DFT results

Rh (rhodium) in Fm-3m, neutral lattice vacancy
functional: r²SCAN
change of the net moment by a vacancy: 0.00 μB

(100) Sc3TeSe surface in P2_1/m
functional: r²SCAN
surface energy: 0.77 J/m2

La2ZnBi4 in P-4m2
functional: r2SCAN+rVV10
bulk modulus: 57 GPa

(0001) HgIn2Se3 surface in P3m1
functional: r2SCAN+rVV10
surface energy: 0.18 J/m2

Sc3Cu2Ag in P4/mmm
functional: r2SCAN+rVV10
shear modulus: 42 GPa
Young's modulus: 110 GPa

(131) monoclinic Nb6C5 surface
functional: r²SCAN
surface energy: 1.90 J/m2

Rb2Ti4O9 (rubidium tetratitanate) in C2/m
functional: r²SCAN
theoretical band gap: 3.55 eV

Hf2Nb2C3 in R-3m
functional: r²SCAN
shear modulus: 152 GPa
Young's modulus: 376 GPa

spinel Cu2GeO4 in I41/amd
functional: HSE
largest atomic moment: 0.75 μB
magnetisation: 0.00 T
lead of parallel spins over the best other order: -8 meV per magnetic atom
lab value: ordered moment = 0.89 μB (for Cu, roughly, at 2 K, by neutron diffraction, on a powder)

Zn12Ge5O21(SO3) in P1
functional: r2SCANh
formation energy: -1.68 eV/atom

(0001) Zr3N2 surface in R-3m, slab: large
functional: RPBE
adsorption energy of H by RPBE: -1.287 eV

Y7Ag3 in P63mc, (20-21) surface
functional: r²SCAN
surface energy: 1.06 J/m2